Calculated properties

ZrNbZn6 (space group P4/mmm) by optB86b-vdW → formation energy from the elements -0.22 eV atom⁻¹
La2Ga2TeSe3 (space group Pm) by PET-OMAD-S (machine-learned potential) → formation energy from the elements -1.27 eV atom⁻¹
Mg2CdZn2Te5 (space group I-4m2) by MS-PBEl → formation energy from the elements -0.63 eV atom⁻¹
xenon dichloride (space group I4/mmm) by r²SCAN+D3(BJ) → formation energy from the elements -0.08 eV atom⁻¹
Na3Ag2AuF6 (space group C2/m) by r²SCAN+D3(BJ)-ATM → formation energy from the elements -2.01 eV atom⁻¹
CoIrAg (space group I4mm) by PET-OMat-S (machine-learned potential) → formation energy from the elements 0.26 eV atom⁻¹
In3AlP2Sb2 (space group Cmm2) by PET-OMAD-S (machine-learned potential) → formation energy from the elements -0.14 eV atom⁻¹
MgPt2In (space group Fm-3m) by HSE (remark: doubtful: it includes the strain energy of another functional's geometry) → formation energy from the elements -0.81 eV atom⁻¹
MoAu5 (space group Cmmm) by SCAN+rVV10 (remark: not the ground state; doubtful: it includes the strain energy of another functional's geometry) → formation energy from the elements 0.21 eV atom⁻¹
Sb2Te2Se (space group P21/m) by PET-OMat-S (machine-learned potential) → formation energy from the elements -0.11 eV atom⁻¹
Hf2SSe2Te (space group P3m1) by rVV10 → formation energy from the elements -1.24 eV atom⁻¹
Ni6Ge2Si (space group P-6) by MACE-MPA-0 (machine-learned potential) → formation energy from the elements -0.38 eV atom⁻¹
gadolinium oxyfluoride (space group P4/nmm) by GGA-PBEsol → formation energy from the elements -3.76 eV atom⁻¹ [lab value: GdOF (R-3m): formation enthalpy -4.148 eV/atom (powder, 298 K, oxide melt drop solution calorimetry)]
CaMg2P2O8 (space group P-3) by MACE-MPA-0 (machine-learned potential) → formation energy from the elements -2.88 eV atom⁻¹
LuTiNO2 (space group I212121) by r²SCAN+D3(BJ) → formation energy from the elements -2.96 eV atom⁻¹
RbMoF6 (space group R-3) by HSE → formation energy from the elements -2.78 eV atom⁻¹ [lab value: formation enthalpy -2099 kJ/mol (298 K, alkaline hypochlorite hydrolysis calorimetry)]
In2AlGaNSb3 (space group Pmm2) by PET-OMat-S (machine-learned potential) → formation energy from the elements 0.08 eV atom⁻¹
Au3InSb2 (space group I4/mmm) by PET-OMat-S (machine-learned potential) → formation energy from the elements -0.10 eV atom⁻¹
MgZn3Se2STe (space group Cm) by SCAN (remark: doubtful: it includes the strain energy of another functional's geometry) → formation energy from the elements -0.86 eV atom⁻¹
TiRhAu (space group C2/c) by r²SCAN → formation energy from the elements -0.58 eV atom⁻¹
SrIrFeB2 (space group I-4m2) by RPA@PBEsol (remark: doubtful: it includes the strain energy of another functional's geometry) → formation energy from the elements -0.33 eV atom⁻¹
K4Li4Se3S (space group I4mm) by GGA-PBEsol → formation energy from the elements -1.23 eV atom⁻¹
NbTaAl2 (space group Cmmm) by r²SCAN → formation energy from the elements -0.31 eV atom⁻¹
InGa2AlAs4 (space group Pmm2) by r²SCAN → formation energy from the elements -0.47 eV atom⁻¹